First-principles data

compound & space group & case & functional & remark & result & expt. \\
\hline
Hf2TaNi & P4/mmm & (110) slab, 8.8 Å film & r2SCAN meta-GGA & - & work function 4.21 eV & - \\
Tl3TaS3Se & R3m & neutral sulfur vacancy, 32-atom cell, from the pure elements & PET-MAD-S 1.6 (machine-learned potential) & - & formation energy 4.04 eV & - \\
delafossite copper(I) gallium oxide & R-3m & ruthenium atom occupying a gallium lattice site, 25% Ru & mBJ & doubtful: the run may have ended in a false, metastable or unconverged electronic or spin state & computed widest gap near the Fermi level 0.978 eV; computed gap between filled and empty levels 0.000 eV & undoped CuGaO2 (R-3m): band gap 2.55 eV (powder, optical absorption) \\
Au2GaSb & I-42d & (110) slab, 6.4 Å film & rMS-RPBEl & doubtful: it includes the strain energy of another functional's geometry & surface energy 0.31 J/m² & - \\
Cs2SnCl4Br2 & I4/mmm & - & HSE06 hybrid DFT & - & lattice constant a 7.727 Å; lattice constant c 10.65 Å; density 3.583 g/cm³; mean distance to the nearest neighbour 2.792 Å; shortest distance between two atoms 2.455 Å & - \\
KGaPo2 & I4/mcm & (101) surface, 11.0 Å film & r2SCAN meta-GGA & - & surface energy 0.27 J/m² & - \\
KIn5S8 & C2/m & neutral In vacancy (site 3 of 3), 28-atom cell & HSE06 hybrid DFT & - & net spin moment of the cell 1 μB & - \\
Ba3MnSb2O6 & P-3m1 & (10-10) slab, 15.0 Å film & r2SCAN meta-GGA & doubtful: this method may have relaxed the cell to another structure than the given one & net magnetic moment 0.37 μB per atom & - \\
PdSeS & P3m1 & chlorine atom occupying a sulfur lattice site, 1 in 9 & r²SCAN+rVV10 & - & density of states within about 0.4 eV of the Fermi level 0.370 states/eV per atom & - \\
BiAlTe3 & P2_1/m & - & GGA-PBEsol & - & lattice constant a 8.168 Å; lattice constant b 4.141 Å; lattice constant c 10.71 Å; density 5.675 g/cm³; mean distance to the nearest neighbour 2.768 Å; β of the conventional cell 91.07 ° & - \\
In4NPAs2 & P-42m & neutral nitrogen vacancy, 32-atom cell & HSE12s & - & density of states within about 0.4 eV of the Fermi level 0.131 states/eV per atom & - \\
Mg3Zn8Al & R3m & germanium atom occupying an aluminum lattice site, 1 in 4 & GGA-PBEsol & doubtful & density of states within about 0.4 eV of the Fermi level 0.270 states/eV per atom & - \\
InGaAsSb & P4mm & (110) surface, 8.1 Å film & DFT-LDA & - & surface energy 0.39 J/m² & - \\
ordered Hf0.25Zr0.125Ti0.625N & R3m & - & r2SCAN meta-GGA & - & lattice constant a 3.087 Å; lattice constant c 60.24 Å & - \\
strontium trisulfide & Aea2 & (010) slab, 12.1 Å film & v2-sregTM & - & ionization potential 4.98 eV & - \\
Y2RhNi3Ga4 & C222 & cobalt atom occupying a nickel lattice site (4-fold site), 1 in 9 & r2SCAN meta-GGA & - & density of states within about 0.4 eV of the Fermi level 0.566 states/eV per atom & - \\
Hf9TiN4 & P-1 & middle pair & PET-OMAD-S (machine-learned potential) & - & interaction energy of the pair (negative for attraction) -0.068 eV & - \\
ordered ScTe0.5S0.5 & P6_3/mmc & (11-20) slab, 7.6 Å film & HISS & - & work function 3.34 eV & - \\
Ni3CuAl2 & P4/mmm & (110) slab, 4.1 Å film & HISS & - & computed band gap 0.00 eV & - \\
V4CrMn3 & P4/mmm & - & GGA-PBEsol & - & elastic constant C33 496.9 GPa; elastic constant C44 76.12 GPa; Poisson's ratio (Hill average) 0.315; longitudinal speed of sound in a polycrystal 7.311 km/s; transverse speed of sound in a polycrystal 3.803 km/s; elastic Debye temperature 560.5 K & - \\
Mg2Sc2Ag3 & R-3m & (0001) slab, 14.2 Å film & GGA-PBEsol & - & work function 3.69 eV & - \\
ScGa3Al3N7 & R3m & - & HSE06 hybrid DFT & - & computed widest gap near the Fermi level 2.563 eV; computed gap between filled and empty levels 2.563 eV & - \\
ordered ZnS0.75Te0.25 & R3m & chlorine atom occupying a tellurium lattice site (site 2 of 2), 1 in 6 & r2SCAN meta-GGA & - & lattice constant a 3.936 Å; lattice constant c 78.00 Å; mean distance from the doped site to its 4 nearest neighbours 2.745 Å; change in volume per atom 0.587 % & - \\
MgHfSb & Fmmm & - & HSE06 hybrid DFT & - & density of states within about 0.4 eV of the Fermi level 0.378 states/eV per atom & - \\
CdSbP & C2 & (100) slab, 4.4 Å film & HSE06 hybrid DFT & - & surface energy 0.39 J/m² & - \\
Ag5Al3 & Cm & neutral interstitial hydrogen, 32-atom cell & HISS & - & density of states within about 0.4 eV of the Fermi level 0.174 states/eV per atom & - \\
ScBiO3 & Pnma & (001) slab, 11.1 Å film & GGA-PBEsol & - & surface energy 0.96 J/m² & - \\
ordered Mg0.5Cd2.5Ga & Amm2 & - & GGA-PBEsol & - & computed band gap 0.00 eV & - \\
WPt6Au & P4/mmm & neutral tungsten on the gold site, 32-atom cell & GGA-PBEsol & - & density of states within about 0.4 eV of the Fermi level 0.721 states/eV per atom & - \\
V4PdS8 & I-4m2 & neutral S vacancy (4-fold site), 26-atom cell & r2SCAN meta-GGA & - & density of states within about 0.4 eV of the Fermi level 0.478 states/eV per atom; spin polarisation near the Fermi level 49.94 %; net spin moment of the cell 10.19 μB; largest spin moment on one atom 1.524 μB & - \\
CsInBr3 & Fm-3m & (110) surface, 8.0 Å film & HSE06 hybrid DFT & - & surface energy 0.08 J/m² & - \\
Mg4ZnGa & P4/mmm & (110) surface, 9.2 Å film & r2SCAN meta-GGA & - & surface energy 0.74 J/m² & - \\